Simulation summary

## wurtzite boron monophosphide (No. 186)
revPBE+D3(BJ) results
remark: without LO-TO splitting
top optical phonon: 847 cm⁻¹
measured: BP (zinc blende, F-43m): highest zone-centre phonon 794 cm⁻¹ (300 K, Raman scattering)

## V3Mn (Cmmm)
PET-OMAD-S (machine-learned potential) results
volume: 12.2 Å³ per atom

## PbFCl-type lanthanum sulfofluoride
DFT (PBEsol) results
remark: without LO-TO splitting
top optical phonon: 335 cm⁻¹

## zinc-blende GaSb (F-43m)
PBE0 results
calculated band gap: 0.96 eV
measured: band gap 0.72 eV (sphalerite)

## CrNb₃S₆ (chromium niobium sulfide) (No. 182)
PET-OMat-S (machine-learned potential) results
volume: 17.4 Å³ per atom

## ordered Sn₀.₂₅Si₀.₇₅ (No. 160), +0.5% [112̄0] uniaxial strain
DFT (PBEsol) results
energy relative to the unstrained cell: 0.217 meV/atom
uniaxial stress, positive in tension: 0.592 GPa

## KI (potassium iodide) (No. 194), at 1 gigapascals
GW (G0W0 from PBE) results
calculated band gap: 6.14 eV
measured: KI (rocksalt, Fm-3m) at ambient pressure: band gap 6.0 eV

## Mg17NiZn11 (Cm)
DFT (PBE) results
net moment: 0.00 μB per atom

## Cu₃Al₅ intermetallic (No. 6)
DFT (PBE) results
volume: 14.5 Å³ per atom

## NbP (niobium monophosphide) (No. 109), +2% biaxial strain parallel to (001)
PET-MAD-S 1.6+D3(BJ) (machine-learned potential) results
energy relative to the unstrained cell: 12.23 meV/atom
mean in-plane stress, positive in tension: 6.072 GPa

## MoZrS4 (P-6m2)
PET-OMat-S (machine-learned potential) results
remark: doubtful: it includes the strain energy of another functional's geometry
energy of formation: -1.03 eV per atom

## Ac₂ZnGe (actinium zinc germanide) (No. 225)
r2SCAN meta-GGA results
density: 8.301 g/cm³
mean distance to the nearest neighbour: 3.376 Å
lattice constant a: 7.796 Å
mean distance from the Ge site to its 8 nearest neighbours: 3.376 Å

## MnFe₂CoNi₂ intermetallic (No. 10), uniaxial ε_[010] = +1.6%, ε⊥ = 0
DFT (PBE) results
net moment: 1.97 μB per atom

## LiIn intermetallic (No. 227)
DFT (PBEsol) results
volume: 19.5 Å³ per atom
measured: volume 19.53 Å³/atom (diffraction)

## cadmoselite (cadmium(II) selenide)
PBE+D3(BJ) results
volume: 28.9 Å³ per atom
measured: volume 28.05 Å³/atom (diffraction)

## Sb₂S₃ (diantimony trisulfide), two-dimensional structure, ε = +1.6% along the shortest lattice translation, zero transverse strain
HSE06@PBE results
electron affinity: 5.12 eV

## In₈P₃As₂Sb₃ (No. 6)
SevenNet-0 (machine-learned potential) results
elastic Debye temperature: 174.4 K

## ordered Ta₀.₅Nb₀.₅Ru₃ (No. 123), under +2.4% shear between [001] and [110]
DFT (PBEsol) results
density of states within about 0.2 eV of the Fermi level: 1.136 states/eV per atom
energy relative to the unstrained cell: 4.932 meV/atom
shear stress: 4.551 GPa

## CdCl2 (P-3m1)
PBE+D3 results
remark: doubtful: it includes the strain energy of another functional's geometry
energy of formation: -1.18 eV per atom
measured: CdCl2 (R-3m): formation enthalpy -389 kJ/mol (298 K)

## BaMoS4 (I41/a), -2% uniaxial strain along [001]
HSE06@PBE results
calculated band gap: 2.04 eV

## LiCd₇ intermetallic (No. 187)
MACE-MPA-0 (machine-learned potential) results
shear modulus (Hill average): 5.52 GPa
Young's modulus (Hill average): 15.69 GPa
elastic constant C11: 39.10 GPa
elastic constant C12: 31.38 GPa
elastic constant C13: 29.77 GPa
elastic constant C33: 41.86 GPa

## ordered GaP₀.₇₅As₀.₂₅ (No. 38)
GFN1-xTB (tight binding) results
elastic Debye temperature: 345.9 K

## InSb (indium monoantimonide)
PW91 results
bulk modulus: 38 GPa
measured: bulk modulus 48.31 GPa

## GeSiN₂O (No. 9), -1.5% biaxial strain parallel to (001)
DFT (PBE) results
lattice constant a: 9.073 Å
lattice constant b: 5.599 Å
lattice constant c: 5.045 Å
density: 3.751 g/cm³
mean distance to the nearest neighbour: 1.702 Å
shortest distance from O to its first shell of neighbours: 1.634 Å